| formula | symmetry | system | theory | theoretical E_gap [eV] | experimental value |
|---|---|---|---|---|---|
| Pt3SrP | No. 107 | constrained to the CaPt3P lattice | HSE | 0.0 | unstrained Pt3SrP (P4/nmm): band gap 0 eV (a metal, no gap) |
| ZnAgAuHf | No. 216 | constrained to the HfAuCuZn lattice | HSE | 0.0 | - |
| Ga2PN | No. 26 | - | HISS | 1.5 | - |
| Ga2AgTi | No. 123 | - | PBEsol+DMFT | 0.0 | - |
| alpha-yttrium sulfide fluoride | No. 129 | - | GGA-PBEsol | 1.1 | - |
| Cu2SiS3 | No. 44 | -2.25% isotropic strain within the (010) plane | HSE | 1.4 | unstrained Cu2SiS3 (Cc): band gap 2.56 eV (powder) |
| Sc4GaN5 | No. 44 | - | M06-SX | 3.8 | - |
| In2CaTe4 | No. 82 | - | DD-r2SCANH | 2.0 | - |
| Cd4BeSe3Te2 | No. 44 | - | DD-RSH-CAM | 1.7 | - |
| Cd2Zn2S3Te | P3m1 | - | HSE | 0.4 | - |
| Ga3Al3InP4Sb3 | No. 8 | +3% biaxial strain in (001), no Poisson relaxation | HSE | 0.9 | - |
| NiPtIrZr | No. 47 | - | HSE | 0.0 | - |
| aluminum monoxycarbide | No. 166 | +2.25% biaxial strain in (10-10), no Poisson relaxation | GW (G0W0@r2SCAN) | 1.9 | - |
| argutite (germanium oxide) | - | +4.5% [001]/[110] shear strain | HSE12s | 4.6 | unstrained GeO2 (rutile, P42/mnm): band gap 4.68 eV (10 K, optical absorption) |
| CdZn4Te5 | R3m | - | HISS | 2.3 | - |
| Ga5InAs6 | No. 157 | [11-20] axis strained uniaxially by +3% | r2SCAN+rVV10 | 0.4 | - |